First-principles data

When ZnSrBaGe (Amm2, #38) is calculated with r2SCAN, the formation energy is -0.46 eV/atom. When AlZr2N (R-3m, #166) is calculated with r2SCAN, the formation energy is -1.16 eV/atom. When FeNb5 (Cmmm, #65) (at the lattice parameters of V5Fe) is calculated with HSE06, the lowest optical phonon at the zone centre (negative if imaginary) is 223.3 cm⁻¹. We ran r2SCAN on GeTiO4 (Cmmm, #65) and found that its volume is 9.9 Å³/atom. We ran PET-OMat-S (machine-learned potential) on MoTiSiC3 (P3m1, #156) and found that its bulk modulus is 186 GPa. When B1 lead telluride (+2.4% strain applied along the [111] axis) is calculated with GFN1-xTB (tight binding), the volume is 30.2 Å³/atom. As measured, unstrained PbTe (Fm-3m) has a volume of 33.90 Å³/atom (diffraction). When Li5NaCl3Br3 (P1, #1) is calculated with r2SCAN, the electron effective mass is 0.47 m_e. We ran rVV10 on SiGeS2Se2 (Imma, #74) and found that its hole mass (harmonic mean over directions) is 1.019 m_e, its shear modulus (Hill average) is 8.54 GPa, its Young's modulus (Hill average) is 22.52 GPa, its highest zone-centre vibration of the computed cell is 509.2 cm⁻¹, its energy of mixing from SiSSe and GeSSe in the Cmmm structure is 0.753 meV/atom and its Poisson's ratio (Hill average) is 0.318. We ran B3LYP on Al5P3As2 (Cm, #8) (pressure: 2 GPa) and found that its calculated band gap is 2.75 eV. When CuCo2Nb3 (P-3m1, #164) (-2% strain applied along the [11-20] axis) is calculated with r2SCAN (remark: without LO-TO splitting), the highest zone-center phonon is 254 cm-1. When AlScN2 (R-3m, #166) (-2.4% strain applied along the [11-20] axis) is calculated with HSE06, the calculated smallest direct gap is 3.811 eV. We ran PET-OMAD-S (machine-learned potential) on W3PN2 (R32, #155) and found that its shear modulus (Hill average) is 71.51 GPa, its Young's modulus (Hill average) is 198.0 GPa, its highest zone-centre vibration of the computed cell is 521.8 cm⁻¹, its Poisson's ratio (Hill average) is 0.385, its longitudinal speed of sound in a polycrystal is 5.140 km/s and its transverse speed of sound in a polycrystal is 2.225 km/s. When Ba4SeTe3 (Cmmm, #65) (under biaxial strain of +1.6% in the (001) plane) is calculated with r2SCAN, the static dielectric constant is 12.8. When AgIrCaBaN (Imma, #74) (under biaxial strain of +0.5% in the (001) plane) is calculated with PBEsol (remark: without LO-TO splitting), the highest zone-center phonon is 855 cm-1. When BaSrAg2Ge6 (Amm2) is calculated with WC, the density of states within about 0.4 eV of the Fermi level is 0.289 states/eV per atom. We ran PBEsol on ilmenite-type lithium niobate (under biaxial strain of +1% in the (11-20) plane) and found that its volume is 11.2 Å³/atom. In experiments on unstrained LiNbO3 (R-3), the volume is 11.26 Å³/atom (diffraction).